Computed values

| crystal | symmetry | case | functional | remark | mean atomic volume [Å³/atom] | experiment |
|---|---|---|---|---|---|---|
| YC2 | P6/mmm | - | DFT (PBEsol) | - | 9.6 | YC2 (I4/mmm): volume = 13.95 Å³/atom (diffraction) |
| Au2LiZr | Fm-3m, no. 225 | at a pressure of 2 GPa | PET-OMat-S (machine-learned potential) | - | 17.8 | - |
| O3SrTi | R3m, no. 160 | - | PBE+rVV10L | - | 12.2 | O3SrTi (Pm-3m): volume = 11.91 Å³/atom (diffraction) |
| GaIn3Se4 | P3m1, no. 156 | -2% biaxial strain parallel to (0001) | PET-OMAD-S+D3(BJ) (machine-learned potential) | - | 25.6 | - |
| ThP2C | R-3m | - | MACE-MPA-0 (machine-learned potential) | - | 16.7 | - |
| AlF6Ga | R-3, no. 148 | +0.75% biaxial strain parallel to (0001) | DFT (PBE) | - | 12.1 | - |
| MoRu9 | P-6m2, no. 187 | - | GFN1-xTB (tight binding) | - | 14.5 | - |
| AlO4Ta | C2/m, no. 12 | - | r2SCAN meta-GGA | - | 11.8 | volume = 11.73 Å³/atom (diffraction) |
| AlBP2 | P3m1, no. 156 | - | PET-OMAD-S (machine-learned potential) | - | 15.7 | - |
| ZrTiO4 | P-4m2 | - | MACE-MPA-0+D3(BJ) (machine-learned potential) | - | 10.8 | - |
| O6PbRuSrZr | Pmmm, no. 47 | - | SevenNet-0 (machine-learned potential) | - | 13.8 | - |
| CuF4Ga | R-3m, no. 166 | - | DFT (PBE) | - | 11.6 | - |
| GeSiW | I4mm, no. 107 | - | DFT (PBE) | - | 14.6 | - |
| γ′-AlNi3 | - | - | RPBE | - | 11.6 | - |
| simple cubic As | - | - | SevenNet-0 (machine-learned potential) | - | 20.3 | As (R-3m): volume = 21.52 Å³/atom (299 K, diffraction) |
| MoTe4W | P-6m2, no. 187 | - | optB88-vdW | - | 27.2 | - |
| MgCdCo2O4 | Pm | - | PET-OMat-S (machine-learned potential) | not the ground state | 13.4 | - |
| Ge2Pt2Th | P4/nmm, no. 129 | -1% biaxial strain parallel to (001) | DFT (PBEsol) | - | 18.6 | - |
| CrCsLiO4 | F-43m, no. 216 | - | DFT (PBEsol) | - | 19.3 | - |
| marcasite-type FeSe2 | Pnnm | -1.2% uniaxial strain along [010] | PET-OMat-S (machine-learned potential) | - | 16.4 | unstrained FeSe2 (Pnnm): volume = 16.48 Å³/atom (50 K, diffraction) |
| simple cubic Si | - | - | DFT (PBEsol) | - | 15.9 | Si (Fd-3m): volume = 20.02 Å³/atom (298 K, diffraction) |
| Au3Ag3Sn2 | Pm | - | DFT (PBEsol) | - | 18.8 | - |
| Al4AsP3 | Cm, no. 8 | [010] axis strained uniaxially by -1.2% | r2SCAN meta-GGA | - | 20.9 | - |
| AsKMg | P4/nmm, no. 129 | -1.5% biaxial strain parallel to (100) | PET-OMAD-S (machine-learned potential) | - | 25.7 | - |